Simulation summary

- Ba₂AlNbO₆ (barium aluminum niobate) (space group #26), (101) face: DFT-r2SCAN (remark: perhaps lowered by a distortion) surface energy 0.76 J m-2
- MnAs₂O₄ (space group #14): r²SCAN+U+rVV10 E_exfol 19.9 meV/Å^2, exfoliation energy per unit area without the van der Waals term 5.5 meV/Å^2
- NiTi₁₁O₂₄ (space group #12): r²SCAN+U formation energy -3.06 eV per atom
- Sc6MgN2 (space group P-3m1): DFT-r2SCAN formation energy -0.96 eV per atom
- Cs₅Y₆CuSe₁₂ (space group #189): r²SCAN+rVV10 V/N 31.8 Å³ per atom
- Li₅CuO₄ (space group #12): DFT-r2SCAN magnetization M 0.00 μB/atom
- SrTeO₃ (strontium tellurite) (space group #14): DFT-r2SCAN V/N 17.2 Å³ per atom; vs expt.: SrTeO3 (C2): volume = 17.89 Å³/atom (295 K, diffraction)
- Y₅Ni₁₀Al₂ (space group #44), compare: mixture: PBEsol against the same mixture relaxed again PBEsol decomposition energy ΔE_decomp (compound minus competing-phase mixture) 62 meV/atom